First-principles data

InTaO3 (space group No. 148)
functional: r²SCAN+rVV10
hole mass in the heaviest direction: 0.81 mₑ
holes' distance to the next band at their edge: 3.00 eV
electrons' least distance to the next band, among the states near their edge: 0.27 eV
holes' least distance to the next band, among the states near their edge: 3.00 eV
mean hole mass within the layers: 0.34 mₑ

SmInSe2 (space group No. 166)
functional: r²SCAN+rVV10
density: 6.02 g/cm³

NaO2H (space group No. 4)
functional: HSE
calculated least direct gap: 5.07 eV
density: 2.31 g/cm³

Sc2TcPt (space group Fm-3m)
functional: phonons alone in PBEsol, at 300 K
mean free path of electrons at 300 K: 16.0 nm

Zr2TiGeO8 (space group I-4)
functional: r²SCAN
volume: 10.6 Å³ per atom

Tl2BeSiTe4 (space group No. 121)
functional: r²SCAN, of the electrons alone
birefringence: 0.076
refractive index: 3.312

AgScP2S6 (space group No. 163)
functional: r²SCAN+D4
volume: 21.4 Å³ per atom
measured: volume = 21.28 Å³/atom (diffraction)

BeSn2F6 (space group C2)
functional: r²SCAN+rVV10
volume: 15.1 Å³ per atom

KCu2S4 (space group No. 115)
functional: r²SCAN
net magnetic moment: 0.00 μB per atom

TlHoS2 (space group R-3m), temperature: 300, carriers: holes, doping: 19
functional: r²SCAN's bands with HSE06's correction to the gap (with spin-orbit coupling)
remark: 4f levels left out
calculated band gap with spin-orbit coupling: 1.77 eV

NbAs (space group No. 109)
functional: vdW-DF3-opt2
formation energy: -0.71 eV per atom

Ac3Ga (space group No. 63)
functional: GGA-PBE
density: 8.14 g/cm³
energy above competing phases: 49 meV/atom
cohesive energy: 3.63 eV/atom
states at Fermi level: 1.62 per eV per atom

CaLa2GeI4 (space group No. 164)
functional: r²SCAN+rVV10
volume: 38.6 Å³ per atom

ordered Cs0.5Rb0.25K0.25O (space group No. 187)
functional: HSE
calculated band gap: 3.20 eV

Ba3(BO3)(PO4) (space group P63mc)
functional: r²SCAN
net magnetic moment: 0.00 μB per atom

K2Pd3IrTe4 (space group P-4m2), wavelength: 633, thickness: 10
functional: r²SCAN, from the optical spectrum
plasma energy of the free electrons: 3.69 eV

cubic antiperovskite Ca3SbN
functional: HSE
net magnetic moment: 0.00 μB per atom

RbBr3 (space group P2/m)
functional: r²SCAN+rVV10
net magnetic moment: 0.00 μB per atom

Li4CdP2 (space group No. 160)
functional: r²SCAN+rVV10 with independent particles and r²SCAN+rVV10's gap, where absorption reaches 1 per μm
photon energy at which absorption reaches 1 per μm: 1.67 eV

CdAs2O6 (space group No. 162)
functional: a calculation of effective masses (r²SCAN on HSE06's structure, without spin-orbit coupling)
mean hole mass: 2.21 mₑ
density-of-states mass of the electrons: 0.29 mₑ
electron mass in the lightest direction: 0.28 mₑ
electron mass in the heaviest direction: 0.33 mₑ
electrons' distance to the next band at their edge: 3.12 eV
density-of-states mass of the holes: 8.61 mₑ

Pd2Cu3Hg4In (space group P4/mmm)
functional: a learned potential, quasi-harmonic to first order, on a structure that the potential relaxed and DFT didn't
mean linear thermal expansion at 300 K by a learned potential: 21.1 10⁻⁶/K
mean Grüneisen parameter at 300 K by a learned potential: 3.01
thermal pressure coefficient at 300 K by a learned potential: 7.50 MPa/K
thermal expansion along a at 300 K by a learned potential: 21.6 10⁻⁶/K
thermal expansion along b at 300 K by a learned potential: 21.6 10⁻⁶/K
thermal expansion along c at 300 K by a learned potential: 20.1 10⁻⁶/K

LiAuIn4 (space group No. 125)
functional: r²SCAN, for the best-conducting or the mean polarisation
energy of the lowest plasmon for the best-conducting or the mean polarisation: 11.24 eV

LuGaH (space group No. 63)
functional: r²SCAN+rVV10, from the optical spectrum
plasma energy of the free electrons: 5.25 eV

YAl (space group No. 63)
functional: r²SCAN
volume: 24.8 Å³ per atom

ordered Cd0.75Zn0.25Te (space group No. 121), temperature: 300, bands: hse06, carriers: electrons, doping: 19
functional: strained cells' levels (r²SCAN, without spin-orbit coupling)
electrons' deformation potential: 5.7 eV

BaIr2P2 (space group No. 139), compare: structure
functional: GGA-PBEsol
band gap in PBEsol: 0.00 eV

BaPtBi (space group No. 194)
functional: r²SCAN+rVV10
calculated band gap: 0.00 eV

Tl4ZrS4 (space group No. 2)
functional: r²SCAN
electronic permittivity: 9.16

RuAs2O6 (space group No. 162)
functional: r²SCAN
density: 6.47 g/cm³
energy above competing phases: 108 meV/atom
cohesive energy: 4.35 eV/atom

BaCuGeF (space group No. 129), wavelength: 633, thickness: 10
functional: PBEsol, for the best-conducting or the mean polarisation
energy of the lowest plasmon for the best-conducting or the mean polarisation: 1.33 eV

Cs2Mo2O7 (space group P21/c)
functional: r²SCAN+rVV10
volume: 16.7 Å³ per atom
measured: volume = 19.39 Å³/atom (293 K, diffraction)

ScSbO4 (space group No. 109)
functional: r²SCAN
volume: 11.8 Å³ per atom